Simulation summary

Within r2SCAN, MgCdZnMoO6 (R3) is found to have a hole mass (harmonic mean over directions) of 2.017 m_e.
Within r2SCAN+rVV10, CdI2-type hafnium diselenide (+1.6% uniaxial strain along [1-100]) is found to have an energy relative to the unstrained cell of 2.309 meV/atom and a uniaxial stress, positive in tension of 1.884 GPa.
Within HSE06, RhAg4 (I4/m) (-1.2% uniaxial strain along [001]) is found to have a calculated band gap of 0.0 eV.
CsNa2CuS2 (I4/mmm) was studied in r2SCAN, where its lattice constant a equals 4.957 Å, its lattice constant c equals 13.57 Å, its density equals 3.054 g/cm³, its mean distance to the nearest neighbour equals 2.569 Å and its mean distance from Cs to its 4 nearest neighbours equals 3.505 Å.
Within SevenNet-0 (machine-learned potential), Lu6TeS12 (R-3) is found to have a formation energy of -1.6 eV/atom.
MgCd4S5 (R3m) was studied in r2SCAN, where its lattice constant a equals 4.126 Å, its lattice constant c equals 50.53 Å, its density equals 4.240 g/cm³ and its mean distance to the nearest neighbour equals 2.515 Å.
Within PBEsol, CaZrGe2O7 (C2) is found to have a mean electron effective mass of 0.50 m_e.
Within PET-MAD-S 1.6 (machine-learned potential), Ga3AlBSb5 (Imm2) is found to have a lowest optical phonon at the zone centre (negative if imaginary) of 50.79 cm⁻¹, a mean lattice thermal conductivity at 300 K of 21.65 W/(m K) and a mean lattice thermal conductivity at 300 K with a single isotope of each element of 22.24 W/(m K).
Within HSE06, β-magnesium silver antimonide (P4/nmm) (+2.25% biaxial strain in the (100) plane) is found to have a density of states within about 0.2 eV of the Fermi level of 0.115 states/eV per atom, an energy relative to the unstrained cell of 7.911 meV/atom and a mean in-plane stress, positive in tension of 2.377 GPa.
HfNb4 (Fmmm) was studied in r2SCAN, where its volume equals 19 Å³/atom.
Mg2Au4SeS7 (P1) was studied in PBEsol, where its bulk modulus equals 69 GPa.
Ga3In2Bi5 (I-4m2) was studied in LDA, where its lowest optical phonon at the zone centre (negative if imaginary) equals 24.17 cm⁻¹.
Within AM05, Y3PtAg2 (P4/mmm) is found to have a density of states within about 0.4 eV of the Fermi level of 0.743 states/eV per atom.
Within PBE0, In3AlN4 (P-43m) (+2% biaxial strain in the (001) plane, other dimensions held) is found to have a calculated band gap of 2.0 eV.
inverse perovskite Ba3PbO (Pm-3m) was studied in revTPSS, where its volume equals 33 Å³/atom. In the lab, it shows a volume of 32.54 Å³/atom (diffraction).
Within PBEsol, Co4Ti3Al (Im-3m) (on the lattice of Co4Ti3Fe) is found to have a lowest optical phonon at the zone centre (negative if imaginary) of 146.7 cm⁻¹.